Computed values

According to DFT (PBEsol), a (001)-oriented monoclinic AlTaO4 surface in P2/c (9.8 Å thin film) has a computed minimum vertical band gap of 2.975 eV.

According to DFT (PBE), rock-salt KF has a computed minimum vertical band gap of 6.044 eV. When KF (Fm-3m) is measured, the band gap is 10.9 eV.

According to AM05, the (110) surface of zinc-blende SiGe in F-43m (13.7 Å film, hydrogen-capped) has a computed minimum vertical band gap of 0.953 eV.

At the HSE06@PBE level, a (11-20)-oriented rhombohedral Ga2CS surface in R3m (3.5 Å thin film) shows a computed minimum vertical band gap of 2.673 eV.

According to GLLB-SC, a sheet of δ-GaSe in P63mc (2 layers) has a computed minimum vertical band gap of 2.487 eV. Experiment gives GaSe (P63mc) a band gap of 3.5 eV (film, 1 layer, 77 K, scanning tunnelling spectroscopy).

According to LAK, a (11-20)-oriented h-MgO surface (5.2 Å thin film) has a computed minimum vertical band gap of 3.456 eV. As measured, bulk MgO (Fm-3m) has a band gap of 7.7 eV (direct, optical).

At the DFT (PBEsol) level, the (110) surface of CsRbPtCl6 in F-43m (7.4 Å film) shows a computed minimum vertical band gap of 2.099 eV.

According to DFT (PBE), a (110)-oriented alpha-Sn surface in Fd-3m (11.5 Å film with H-terminated surfaces) has a computed minimum vertical band gap of 0.380 eV. Experimentally, bulk Sn (α (gray tin), Fd-3m) has a band gap of 0.0 eV (zero-gap).

At the SCAN level, a (100)-oriented orthorhombic RbKS3 surface in Cmc2_1 (14.7 Å thin film) shows a computed minimum vertical band gap of 1.698 eV.

At the DFT (PBE) level, tetragonal Ba3ZnP2S in P4/mmm shows a computed minimum vertical band gap of 0.863 eV.

According to HSEsol, the (001) surface of Cu2GaAlO4 in Pnnm (5.8 Å film) has a computed minimum vertical band gap of 2.578 eV.

According to HSE06@PBE, an atomically thin sheet of monoclinic CaCdCl4 in C2/m (2L) has a computed minimum vertical band gap of 5.337 eV.

According to DFT (PBE), a sheet of SnGeSe2 in Pmc21 (2 layers) has a computed minimum vertical band gap of 0.952 eV.

At the HSE06@PBE level, the (100) surface of HgMg2SeTe2 in Imm2 (4.5 Å film) shows a computed minimum vertical band gap of 2.610 eV.

According to HSE06@PBE, an atomically thin sheet of rhombohedral BiSbSeTe2 in R3m (2L) has a computed minimum vertical band gap of 0.728 eV.

At the DFT-LDA level, an atomically thin sheet of monoclinic BiSbTe3 in C2/m (1L) shows a computed minimum vertical band gap of 1.006 eV.

According to DFT-LDA, a (100)-oriented tetragonal Zn5Se4Te surface in I-4m2 (6.2 Å thin film) has a computed minimum vertical band gap of 1.698 eV.

According to PBE+D3(BJ), Ti2N2ClBr in R3m has a computed minimum vertical band gap of 1.228 eV.

At the PBE0@PBE level, a (11-20)-oriented trigonal CdZnSSe surface in P3m1 (6.1 Å thin film) shows a computed minimum vertical band gap of 3.810 eV. When Cd0.5Zn0.5S0.5Se0.5 (wurtzite, P63mc) is measured, the band gap is 2.43 eV (film, 300 K, optical transmission).

At the HSE06@PBE level, a (010)-oriented monoclinic AlGa5As6 surface in Cm (12.2 Å thin film) shows a computed minimum vertical band gap of 1.627 eV.

At the HSEsol level, a (010)-oriented orthorhombic Zn5S3SeTe surface in Imm2 (5.9 Å thin film) shows a computed minimum vertical band gap of 2.409 eV.

At the revPBE+D3(BJ) level, a (010)-oriented monoclinic LiSbSe2 surface in P2_1/m (17.2 Å thin film) shows a computed minimum vertical band gap of 0.354 eV.

According to HSE06@PBE, orthorhombic Cs2PdPt2Se4 in Fmmm has a computed minimum vertical band gap of 1.697 eV.

At the HSE06@PBE level, a (110)-oriented antifluorite Na2S surface (13.9 Å thin film) shows a computed minimum vertical band gap of 3.257 eV.